In experiments on RbAuBr3 (C2/m), the volume is 33.93 Å³/atom (diffraction). r²SCAN+rVV10 predicts that RbAuBr3 in C2/m has a mean atomic volume of 32.4 Å^3/atom.

r²SCAN gives As₂Cd₂HRb in No. 107 a mean atomic volume of 25.1 Å^3/atom.

r²SCAN predicts that potassium thallium fluoride (KTlF₂) in No. 166 has a mean atomic volume of 20.1 Å^3/atom.

r²SCAN+rVV10 gives cesium tin fluoride (Cs₂SnF₄) in No. 63 a mean atomic volume of 24.6 Å^3/atom.

GGA-PBE gives AsIn₃MgTe₄ in No. 8 a mean atomic volume of 35.5 Å^3/atom.

r²SCAN+rVV10 predicts that lanthanum osmium iodide (LaOsI) in No. 164 has a mean atomic volume of 31.6 Å^3/atom.

r²SCAN gives potassium scandium indium telluride (K₂ScInTe₄) in No. 10 a mean atomic volume of 33.5 Å^3/atom.

As measured, Hg2SO4 (P2/c) has a volume of 16.59 Å³/atom (295 K, diffraction). r²SCAN+rVV10 predicts that mercurous sulfate (Hg₂SO₄) in No. 15 has a mean atomic volume of 17.3 Å^3/atom.

r²SCAN gives BaPtF6 in R-3 a mean atomic volume of 14.2 Å^3/atom.

In experiments on K3SbS4 (Cmc21), the volume is 29.12 Å³/atom (diffraction). r²SCAN predicts that potassium thioantimonate (K₃SbS₄) in No. 36 has a mean atomic volume of 29.4 Å^3/atom.

r²SCAN predicts that BrCdF in No. 62 has a mean atomic volume of 22.4 Å^3/atom.

When LiAlMo2O8 (P-1) is measured, the volume is 12.83 Å³/atom (diffraction). r²SCAN predicts that lithium aluminum molybdate (LiAlMo₂O₈) in No. 5 has a mean atomic volume of 23.0 Å^3/atom.